{"formula": "chalcopyrite ZnSnN2", "case": "(001) face, top layer Zn (out of ZnSn), then 2 N", "lab value": "ZnSnN2 (Pna21): work function 4.04 eV (film, (001) face, UPS)", "xc": "r²SCAN", "electron work function [eV]": 5.00}
{"formula": "La3Ni2In3 intermetallic", "sg": "C2/m, No. 12", "case": "(20-1) face, top layer In, then La", "xc": "r²SCAN", "electron work function [eV]": 3.15}
{"formula": "FeAl", "sg": "P4/mmm", "case": "(001) surface, ending in Al over Fe", "xc": "r²SCAN", "electron work function [eV]": 3.44}
{"formula": "copper gallium vanadium oxide (Cu3GaV4O14)", "sg": "P1, No. 1", "case": "(010) face, top layer O, then O, V (out of V2O), O, O, Cu and O", "xc": "r2SCAN+U", "electron work function [eV]": 7.12}
{"formula": "platinum boride (PtB)", "sg": "R-3m, No. 166", "case": "(10-11) face, top layer Pt, then B", "xc": "r²SCAN", "electron work function [eV]": 5.13}
{"formula": "tantalum iron boride (Ta2FeB2)", "sg": "P4/mbm, No. 127", "case": "(100) face, top layer a half-occupied layer of Fe, then B", "xc": "r²SCAN", "electron work function [eV]": 4.39}
{"formula": "C15b ZrCu5", "case": "(110) face, top layer a half-occupied layer of Cu, then ZrCu3", "xc": "r²SCAN", "electron work function [eV]": 4.46}
{"formula": "Y3In5 intermetallic", "sg": "Cmcm, No. 63", "case": "(111) face, top layer In, then In and Y", "xc": "r²SCAN", "electron work function [eV]": 4.04}
{"formula": "Ca4Ir", "sg": "I41/amd", "case": "(101) surface, ending in Ca over Ca and 2 Ca", "xc": "r²SCAN", "electron work function [eV]": 2.76}
{"formula": "La2IrPd3Ga4 intermetallic", "sg": "P-4m2, No. 115", "case": "(100) face, top layer LaIrPdGa2, then LaPd2Ga2", "xc": "r²SCAN", "electron work function [eV]": 3.80}
{"formula": "NdCr4Al8 intermetallic", "sg": "I4/mmm, No. 139", "case": "(110) face, top layer NdCr2, then 2 Al", "xc": "r²SCAN", "electron work function [eV]": 3.61}
{"formula": "strontium ruthenium phosphide (SrRu2P2)", "sg": "I4/mmm, No. 139", "case": "(103) face, top layer Ru, then P", "xc": "r²SCAN", "electron work function [eV]": 3.84}